Calculations on In4Ga4Sb3AsBi4 (space group R3m) with PBEsol yield a density ρ of 6.419 g/cm3, a mean NN distance of 2.732 Å, an a of 4.545 Å, a c-axis lattice parameter of 87.40 Å, a mean interatomic distance between antimony and its 4 nearest neighbouring atoms of 2.757 Å and a mean interatomic distance between arsenic and its 4 nearest neighbouring atoms of 2.668 Å.
Calculations on Na3ICl2 (space group C2/c) with PBEsol yield a density ρ of 2.885 g/cm3, a mean NN distance of 2.823 Å, an a of 7.208 Å, a length of lattice vector b of 12.54 Å, a c-axis lattice parameter of 7.196 Å and a β angle of the conventional unit cell of 109.1 degrees.
With PBEsol, we obtain for Li2BiNbO6 (space group C2/m) a density ρ of 5.357 g/cm3, a mean NN distance of 2.024 Å, an a of 5.156 Å, a length of lattice vector b of 9.849 Å, a c-axis lattice parameter of 10.29 Å and a β angle of the conventional unit cell of 102.2 degrees.
Calculations on ScIn2GaO6 (space group R3) with PBE yield a density ρ of 6.026 g/cm3, a mean NN distance of 2.070 Å, an a of 5.407 Å, a c-axis lattice parameter of 14.38 Å, a mean interatomic distance between indium and its 6 nearest neighbouring atoms of 2.217 Å and a mean interatomic distance between gallium and its 6 nearest neighbouring atoms of 2.058 Å.
With PBEsol, we obtain for Zn4SeS2Te (space group Amm2) a density ρ of 5.003 g/cm3, a mean NN distance of 2.387 Å, an a of 3.974 Å, a length of lattice vector b of 7.940 Å, a c-axis lattice parameter of 11.20 Å and a mean interatomic distance between selenium and its 4 nearest neighbouring atoms of 2.455 Å.
Calculations on Pt3Au (space group Pm-3m) with PBE yield a density ρ of 20.12 g/cm3, a mean NN distance of 2.836 Å, an a of 4.011 Å, a mean interatomic distance between gold and its 12 nearest neighbouring atoms of 2.836 Å and a mean interatomic distance between platinum and its 12 nearest neighbouring atoms of 2.836 Å.
Calculations on ScIn2Al3N6 (space group P3m1) with PBE yield a density ρ of 4.666 g/cm3, a mean NN distance of 1.987 Å, an a of 3.340 Å, a c-axis lattice parameter of 16.19 Å, a mean interatomic distance between indium and its 4 nearest neighbouring atoms of 2.135 Å and a mean interatomic distance between scandium and its 4 nearest neighbouring atoms of 2.065 Å.
Calculations on IrPt3Ag4 (space group P-6m2) with PBE yield a density ρ of 15.38 g/cm3, a mean NN distance of 2.784 Å, an a of 5.589 Å, a c-axis lattice parameter of 4.826 Å, a mean interatomic distance between iridium and its 12 nearest neighbouring atoms of 2.845 Å and a mean interatomic distance between platinum and its 12 nearest neighbouring atoms of 2.849 Å.
Calculations on Ga5AlP2NAs3 (space group Pm) with PBEsol yield a density ρ of 4.752 g/cm3, a mean NN distance of 2.253 Å, an a of 6.613 Å, a length of lattice vector b of 3.827 Å, a c-axis lattice parameter of 9.337 Å and a β angle of the conventional unit cell of 90.16 degrees.
With PBE, we obtain for SnSiO4 (space group P21) a density ρ of 3.529 g/cm3, a mean NN distance of 1.744 Å, an a of 5.288 Å, a c-axis lattice parameter of 7.744 Å, a β angle of the conventional unit cell of 90.07 degrees and a mean interatomic distance between tin and its 4 nearest neighbouring atoms of 1.978 Å.
With r²SCAN, we obtain for Ag4Br3Cl (space group P-43m) a density ρ of 4.971 g/cm3, a mean NN distance of 2.638 Å, an a of 6.180 Å, a mean interatomic distance between bromine and its 4 nearest neighbouring atoms of 2.702 Å and a mean interatomic distance between chlorine and its 4 nearest neighbouring atoms of 2.600 Å.
Calculations on Ga3AlP4 (space group Amm2) with PBEsol yield a density ρ of 3.703 g/cm3, a mean NN distance of 2.357 Å, an a of 3.852 Å, a length of lattice vector b of 7.702 Å, a c-axis lattice parameter of 10.89 Å and a mean interatomic distance between gallium and its 4 nearest neighbouring atoms of 2.357 Å.
Calculations on LiAlS2 (space group I-42d) with PBE yield a density ρ of 2.010 g/cm3, a mean NN distance of 2.323 Å, an a of 5.615 Å, a c-axis lattice parameter of 10.28 Å and a mean interatomic distance between aluminum and its 4 nearest neighbouring atoms of 2.277 Å.
With PBE+D3(BJ), we obtain for Bi2Sb6SeS5Te6 (space group Pm) a density ρ of 6.368 g/cm3, a mean NN distance of 2.872 Å, an a of 7.133 Å, a length of lattice vector b of 4.114 Å, a c-axis lattice parameter of 19.29 Å and a β angle of the conventional unit cell of 97.10 degrees.
Calculations on Hf2Zr3TiC2N4 (space group Amm2) with PBE yield a density ρ of 8.802 g/cm3, a mean NN distance of 2.251 Å, an a of 4.568 Å, a length of lattice vector b of 4.570 Å, a c-axis lattice parameter of 13.71 Å and a mean interatomic distance between zirconium and its 6 nearest neighbouring atoms of 2.296 Å.
With PBE, we obtain for C3Si7 (space group Imm2) a density ρ of 2.822 g/cm3, a mean NN distance of 1.911 Å, an a of 3.219 Å, a length of lattice vector b of 17.35 Å, a c-axis lattice parameter of 4.903 Å and a mean interatomic distance between carbon and its 4 nearest neighbouring atoms of 1.923 Å.
Calculations on Ga2PAs (space group Pmn21) with PBEsol yield a density ρ of 4.775 g/cm3, a mean NN distance of 2.376 Å, an a of 3.923 Å, a length of lattice vector b of 7.848 Å, a c-axis lattice parameter of 5.542 Å and a mean interatomic distance between gallium and its 4 nearest neighbouring atoms of 2.402 Å.
With PBEsol, we obtain for HfZrGe2O8 (space group I-4) a density ρ of 7.242 g/cm3, a mean NN distance of 1.849 Å, an a of 4.870 Å, a c-axis lattice parameter of 10.50 Å, a mean interatomic distance between hafnium and its 8 nearest neighbouring atoms of 2.186 Å and a mean interatomic distance between zirconium and its 8 nearest neighbouring atoms of 2.192 Å.
Calculations on Ge2BiSbTe5 (space group Cm) with PBEsol yield a density ρ of 6.710 g/cm3, a mean NN distance of 2.854 Å, an a of 13.46 Å, a length of lattice vector b of 6.051 Å, a c-axis lattice parameter of 9.485 Å and a β angle of the conventional unit cell of 134.5 degrees.
With PBEsol, we obtain for RbZnCl3 (space group P63/mmc) a density ρ of 3.400 g/cm3, a mean NN distance of 2.654 Å, an a of 6.964 Å, a c-axis lattice parameter of 5.982 Å and a mean interatomic distance between zinc and its 6 nearest neighbouring atoms of 2.447 Å.
With PBE, we obtain for Mg4Ti2SiGeO12 (space group R3) a density ρ of 4.018 g/cm3, a mean NN distance of 1.895 Å, an a of 5.011 Å, a c-axis lattice parameter of 27.68 Å, a mean interatomic distance between germanium and its 6 nearest neighbouring atoms of 1.931 Å and a mean interatomic distance between silicon and its 6 nearest neighbouring atoms of 1.837 Å.
With r²SCAN, we obtain for LaAc (space group P4/mmm) a density ρ of 7.339 g/cm3, a mean NN distance of 3.851 Å, a mean interatomic distance between actinium and its 12 nearest neighbouring atoms of 3.885 Å and a mean interatomic distance between lanthanum and its 12 nearest neighbouring atoms of 3.885 Å.
With r2SCAN+D3(BJ), we obtain for Sc4Sb3AsSe8Te4 (space group R3m) a density ρ of 5.493 g/cm3, a mean NN distance of 2.741 Å, an a of 7.972 Å, a c-axis lattice parameter of 29.04 Å, a mean interatomic distance between antimony and its 6 nearest neighbouring atoms of 2.903 Å and a mean interatomic distance between arsenic and its 6 nearest neighbouring atoms of 2.839 Å.
With PBEsol, we obtain for GeO2 (space group P1) a density ρ of 2.963 g/cm3, an a of 5.155 Å, a length of lattice vector b of 7.444 Å and a c-axis lattice parameter of 7.449 Å. In the lab, GeO2 (amorphous, vitreous) shows a density of 3.637 g/cm³ (298 K).
With r2SCAN+D3(BJ), we obtain for VMo3Te2S6 (space group Pm) a density ρ of 5.478 g/cm3, a mean NN distance of 2.436 Å, an a of 5.950 Å, a length of lattice vector b of 3.220 Å, a c-axis lattice parameter of 12.66 Å and a β angle of the conventional unit cell of 100.7 degrees.
With PBEsol, we obtain for AlInN2 (space group Pmc21) a density ρ of 5.528 g/cm3, a mean NN distance of 1.958 Å, a mean interatomic distance between aluminum and its 4 nearest neighbouring atoms of 1.909 Å and a mean interatomic distance between indium and its 4 nearest neighbouring atoms of 2.150 Å.
Calculations on ZrTiO4 (space group I-4m2) with PBE yield a density ρ of 4.301 g/cm3, a mean NN distance of 1.999 Å and a mean interatomic distance between zirconium and its 6 nearest neighbouring atoms of 2.085 Å. In experiments on ZrTiO4 (orthorhombic, Pbcn), the density is 5.15 g/cm³ (theoretical density from unit cell).
Calculations on LaPt5 (space group P6/mmm) with r²SCAN yield a density ρ of 16.50 g/cm3, a mean NN distance of 2.774 Å, an a of 5.421 Å, a c-axis lattice parameter of 4.406 Å and a mean interatomic distance between platinum and its 6 nearest neighbouring atoms of 2.704 Å. In experiments on LaPt5 (P6/mmm), a = 5.393, c = 4.381 Å (polycrystal, X-ray diffraction).
Calculations on MgCo6Si5Ge (space group P-6m2) with PBEsol yield a density ρ of 6.421 g/cm3, a mean NN distance of 2.344 Å, an a of 4.868 Å, a c-axis lattice parameter of 7.448 Å, a mean interatomic distance between germanium and its 6 nearest neighbouring atoms of 2.358 Å and a mean interatomic distance between silicon and its 6 nearest neighbouring atoms of 2.397 Å.
With PBE, we obtain for MgTiO3 (space group C2/m) a density ρ of 3.719 g/cm3, a mean NN distance of 1.911 Å, an a of 11.28 Å, a length of lattice vector b of 2.967 Å, a c-axis lattice parameter of 6.623 Å and a β angle of the conventional unit cell of 104.6 degrees. Experiment gives MgTiO3 (geikielite, rhombohedral, R-3) a density of 3.896 g/cm³ (X-ray).
With PBEsol, we obtain for LaY2Se3 (space group Immm) a density ρ of 6.267 g/cm3, a mean NN distance of 2.861 Å, an a of 4.088 Å, a length of lattice vector b of 5.822 Å, a c-axis lattice parameter of 12.33 Å and a mean interatomic distance between lanthanum and its 6 nearest neighbouring atoms of 2.967 Å.
Calculations on AlInGa2O6 (space group R3) with PBE yield a density ρ of 6.004 g/cm3, a mean NN distance of 1.951 Å, an a of 5.123 Å, a c-axis lattice parameter of 13.77 Å, a mean interatomic distance between gallium and its 6 nearest neighbouring atoms of 2.042 Å and a mean interatomic distance between indium and its 6 nearest neighbouring atoms of 2.203 Å.